First-principles data

At the GGA-PBEsol level, the (100) surface of LaRhNiSnAs (space group P4/nmm) (12.8 Å film) shows a surface energy σ of 1.04 J m⁻². Measurements on undoped Ba2WO5 (Pnma) find a band gap of 3.9 eV (powder, UV-vis diffuse reflectance). At the DSH level, cobalt at the tungsten position (Co_W) in Ba2WO5 (space group Pnma) (1/4 substitution) (remark: doubtful) shows a calculated largest energy gap near the Fermi level of 2.477 eV. At the r²SCAN level, a neutral vacancy on the carbon sublattice (V_C) in Ge5Si2C (space group Cmm2) (cell size N_atoms = 32) (remark: doubtful: a label or description may not fit the structure that was computed) shows a mean density of states in a window of roughly ±0.4 eV centred on EF of 0.171 states/eV per atom. According to GAM, a (001)-oriented BaNiSi surface (space group Cmce) (slab thickness = 15.0 Å) has a mean density of states in a window of roughly ±0.2 eV centred on EF of 0.821 states/eV per atom. At the r²SCAN level, Hf3ZrO (space group R-3m) shows a lattice constant a of 6.377 Å and a cell parameter along the c axis of 7.807 Å. According to SevenNet-l3i5 (machine-learned potential), Rh4Cu3NiAl4 (space group Amm2) has an E_form of -0.29 eV atom⁻¹. According to HSEsol, a (110)-oriented NbPd2 surface (space group I4/mmm) (slab thickness = 7.1 Å) has a calculated energy band gap of 0.00 eV. According to r²SCAN, chlorine at the nitrogen position (Cl_N) (site 5 of 7) in Hf3Zr3NbN7 (space group Cm) (1/21 substitution) has a lattice constant a of 5.607 Å, a unit cell dimension b of 3.237 Å, a cell parameter along the c axis of 18.53 Å, a ⟨dNN⟩ (dopant site, 6-fold coordination) of 2.572 Å and a relative change in mean atomic volume of 2.552 %. According to HSE, a neutral Cu-on-Au antisite in AuCu3Zn4 (space group P4/mmm) (32-atom cell, from the pure elements) (remark: doubtful: it includes the strain energy of another functional's geometry) has a defect formation energy of 0.24 eV. According to r²SCAN, TaCrGe (space group P-62m) (remark: without LO-TO splitting) has a top zone-centre optical mode of 350 cm-1. At the LDA level, Ga2AlNP2 (space group P3m1) (remark: doubtful: it includes the strain energy of another functional's geometry) shows an E_form of -0.45 eV atom⁻¹. At the r²SCAN level, neutral antimony on the cobalt site (Sb_Co) (8-fold site) in Nb4Co5Sb5 (space group I-4) (28-atom supercell, referenced to the pure elements) shows a defect formation energy of 6.57 eV. At the GGA-PBEsol level, a neutral Be vacancy (12-fold site) in Be12Ti (space group C2/m) (26-atom cell) (remark: doubtful: it relaxed to a cell whose proportions differ from the given one's by over 8%) shows a mean density of states in a window of roughly ±0.4 eV centred on EF of 0.222 states/eV per atom. At the LDA level, RhPt2Zn3 (space group P4/mmm) shows a mean density of states in a window of roughly ±0.2 eV centred on EF of 0.227 states/eV per atom. At the r²SCAN level, Pb substituting for Li in LiMgN (space group F-43m) (1 in 16) (remark: doubtful: the moment doesn't fit the electron count, so bands are partly filled on this k-mesh) shows a net spin magnetisation per cell of 0.778 μB and a largest single-site spin moment (m_max) of 0.049 μB. According to GGA-PBEsol, a (010)-oriented TiAl2 surface (space group Pmmn) (slab thickness = 5.6 Å) has a surface energy σ of 1.67 J m⁻². According to LDA, a (110) surface slab of Ta2W (roughly 9 Å in thickness, corresponding to a {611} face of the cubic parent) has a work function Φ of 4.35 eV. At the r²SCAN level, a neutral S vacancy (site 1 of 3) in a sheet of FeNb2S6 (27-atom cell, from the pure elements) (remark: doubtful) shows a defect formation energy of 1.88 eV. According to r²SCAN, a neutral Se interstitial in KCr5Se8 (space group C2/m) (28-atom cell) has a max. displacement of host atoms of 0.758 Å. According to optPBE-vdW, the (100) surface of TiNi2Cu (space group Pmmn) (8.3 Å film) has a mean density of states in a window of roughly ±0.2 eV centred on EF of 0.674 states/eV per atom. According to r2SCAN+SOC, potassium at the strontium position (K_Sr) (site 2 of 2) in Sr3ScTa2O9 (space group P-3m1) (1/6 substitution) has a mean density of states in a window of roughly ±0.4 eV centred on EF of 0.148 states/eV per atom. At the GGA-PBEsol level, a (110)-oriented ScPtPdIn surface (space group F-43m) (slab thickness = 9.2 Å) shows a work function Φ of 4.13 eV. Experiment gives SnS2 (P-3m1) a band gap of 2.2 eV (n-type). At the MS0 level, the (110) face of tin(IV) sulfide (SnS2) (space group I-42d) (slab thickness = 6.1 Å) shows a calculated energy band gap of 1.53 eV. At the MACE-MPA-0 (machine-learned potential) level, manganese at the titanium position (Mn_Ti) in TiAu2 (space group I4/mmm) (1/9 substitution) shows a substitution energy of 0.89 eV. According to r²SCAN, a (0001)-oriented Ca3Sn surface (space group P63/mmc) (slab thickness = 5.6 Å) has a mean density of states in a window of roughly ±0.2 eV centred on EF of 1.201 states/eV per atom. According to LDA, Ti8N3O2 (space group C2/m) (remark: doubtful: it includes the strain energy of another functional's geometry) has an E_form of -2.15 eV atom⁻¹. According to M11-L, a neutral vacancy on the germanium sublattice (V_Ge) (next to 6 Ni and 3 Ti) in TiNiGe (space group P31m) (cell size N_atoms = 27) has a mean density of states in a window of roughly ±0.4 eV centred on EF of 0.762 states/eV per atom. According to AM05, ordered FeSi1.75Ge0.25 (space group Imm2) (remark: doubtful: it includes the strain energy of another functional's geometry) has an E_mix (ref. FeGe2 and FeSi2, both P42/mnm) of 8.140 meV per atom. At the rVV10 level, YHBrI (space group P63mc) shows an incompressibility of 30 GPa. At the r²SCAN level, germanium at the bismuth position (Ge_Bi) in CsLiTlBi (space group R3m) (1/8 substitution) shows a lattice constant a of 4.895 Å, a cell parameter along the c axis of 21.47 Å, a ⟨dNN⟩ (dopant site, 3-fold coordination) of 2.717 Å and a relative change in mean atomic volume of -1.869 %. At the v2-sregTM level, a (11-20)-oriented Sn2AsTe surface (space group R-3m) (slab thickness = 4.2 Å) shows a work function Φ of 4.70 eV. According to vdW-DF-cx, a (110)-oriented FePd2Au surface (space group P4/mmm) (slab thickness = 7.8 Å) has a mean density of states in a window of roughly ±0.2 eV centred on EF of 0.748 states/eV per atom, a spin polarization near EF of -62.78 % and a largest single-site spin moment (m_max) of 3.154 μB.